Calculated properties

PET-OMAD-S (machine-learned potential) run on t-hafnia, pressure: 2.5 GPa finished: shear modulus (Hill average) = 83.10 GPa, Young's modulus (Hill average) = 218.4 GPa, elastic constant C11 = 392.6 GPa, elastic constant C12 = 227.4 GPa, elastic constant C13 = 66.03 GPa, elastic constant C33 = 317.4 GPa; vs measured: HfO2 (P21/c) at ambient pressure: shear modulus 109.2 GPa (powder, sonic resonance at room temperature), Young's modulus 283.6 GPa (powder, sonic resonance at room temperature)
PBEsol run on rhombohedral Hg5 S2 Se3 in R3m, rhombohedral finished: shear modulus (Hill average) = 14.74 GPa, Young's modulus (Hill average) = 40.56 GPa, elastic constant C11 = 79.41 GPa, elastic constant C12 = 43.87 GPa, elastic constant C13 = 39.31 GPa, elastic constant C33 = 86.26 GPa
SevenNet-0 (machine-learned potential) run on thortveitite-type cobalt pyroarsenate (remark: doubtful: the cell is unstable against strain in DFT) finished: shear modulus (Hill average) = 28.14 GPa, Young's modulus (Hill average) = 76.05 GPa, Poisson's ratio (Hill average) = 0.351, longitudinal speed of sound in a polycrystal = 5.155 km/s, transverse speed of sound in a polycrystal = 2.467 km/s, elastic Debye temperature = 356.9 K
MACE-MPA-0+D3(BJ) (machine-learned potential) run on hexagonal B1 Ca3 O3 P1 in P63/mmc, hexagonal finished: shear modulus (Hill average) = 43.16 GPa, Young's modulus (Hill average) = 105.9 GPa, elastic constant C11 = 152.6 GPa, elastic constant C12 = 40.26 GPa, elastic constant C13 = 21.97 GPa, elastic constant C33 = 115.7 GPa
PBEsol run on Pb5SSe2Te2 in R-3m finished: shear modulus (Hill average) = 29.10 GPa, Young's modulus (Hill average) = 73.33 GPa, elastic constant C11 = 88.24 GPa, elastic constant C12 = 25.74 GPa, elastic constant C13 = 39.71 GPa
PET-OMat-S (machine-learned potential) run on tetragonal Cu1 Ge2 Ni1 Y1 in I-4m2, tetragonal finished: shear modulus (Hill average) = 49.73 GPa, Young's modulus (Hill average) = 129.6 GPa, elastic constant C11 = 168.7 GPa, elastic constant C12 = 63.01 GPa, elastic constant C13 = 90.04 GPa, elastic constant C33 = 166.7 GPa
PBEsol run on hexagonal Al1 K1 Si1 in P-6m2, hexagonal finished: shear modulus (Hill average) = 23.43 GPa, Young's modulus (Hill average) = 57.29 GPa, elastic constant C11 = 113.3 GPa, elastic constant C12 = 35.78 GPa, elastic constant C13 = 3.98 GPa
SevenNet-l3i5 (machine-learned potential) run on tetragonal Au1 Fe2 Ni3 in P4/mmm, tetragonal finished: shear modulus (Hill average) = 49.63 GPa, Young's modulus (Hill average) = 137.0 GPa, elastic constant C11 = 241.7 GPa, elastic constant C12 = 131.2 GPa, elastic constant C13 = 208.7 GPa, elastic constant C33 = 274.8 GPa
PBEsol run on orthorhombic K4 Li2 Na2 Se1 Te3 in Fmm2, orthorhombic finished: shear modulus (Hill average) = 10.71 GPa, Young's modulus (Hill average) = 27.27 GPa, highest zone-centre vibration of the computed cell = 282.0 cm⁻¹, energy of mixing from K2NaLiTe2 and K2NaLiSe2 in the P-4m2 structure = 7.219 meV/atom, Poisson's ratio (Hill average) = 0.273, longitudinal speed of sound in a polycrystal = 3.338 km/s
MACE-MPA-0 (machine-learned potential) run on Zr2MoAg in P4/mmm finished: shear modulus (Hill average) = 35.42 GPa, Young's modulus (Hill average) = 96.73 GPa, elastic constant C11 = 189.4 GPa, elastic constant C12 = 95.80 GPa, elastic constant C13 = 93.58 GPa, elastic constant C33 = 145.9 GPa
Stillinger-Weber (force field) run on trigonal Cd3 Hg3 Se5 Te1 in P3m1, trigonal finished: shear modulus (Hill average) = 22.34 GPa, Young's modulus (Hill average) = 58.29 GPa, elastic constant C11 = 80.52 GPa, elastic constant C12 = 33.97 GPa, elastic constant C13 = 32.91 GPa, elastic constant C33 = 87.40 GPa
SevenNet-0 (machine-learned potential) run on orthorhombic O4 Pt1 Ru1 in Cmmm, orthorhombic finished: shear modulus (Hill average) = 57.71 GPa, Young's modulus (Hill average) = 161.0 GPa, Poisson's ratio (Hill average) = 0.395, longitudinal speed of sound in a polycrystal = 6.085 km/s, transverse speed of sound in a polycrystal = 2.533 km/s, elastic Debye temperature = 382.6 K
HSE06+D3(BJ) run on monoclinic Hf1 S2 Te2 Zr1 in Cm, monoclinic finished: shear modulus (Hill average) = 27.01 GPa, Young's modulus (Hill average) = 65.48 GPa, Poisson's ratio (Hill average) = 0.212
PET-OMAD-S (machine-learned potential) run on orthorhombic Ag2 Pb1 S2 Se2 Si1 in Fmm2, orthorhombic finished: shear modulus (Hill average) = 14.14 GPa, Young's modulus (Hill average) = 38.74 GPa, Poisson's ratio (Hill average) = 0.370, longitudinal speed of sound in a polycrystal = 3.433 km/s, transverse speed of sound in a polycrystal = 1.560 km/s, elastic Debye temperature = 181.4 K
SevenNet-0 (machine-learned potential) run on Sc2RuAgC in P4/mmm finished: shear modulus (Hill average) = 24.34 GPa, Young's modulus (Hill average) = 68.67 GPa, elastic constant C11 = 212.5 GPa, elastic constant C12 = 60.86 GPa, elastic constant C13 = 91.60 GPa, elastic constant C33 = 252.1 GPa
PBEsol run on tetragonal Al2 Ga2 In3 Sb7 in I-4m2, tetragonal finished: shear modulus (Hill average) = 24.82 GPa, Young's modulus (Hill average) = 63.41 GPa, elastic constant C11 = 85.01 GPa, elastic constant C12 = 21.77 GPa, elastic constant C13 = 36.12 GPa, elastic constant C33 = 69.38 GPa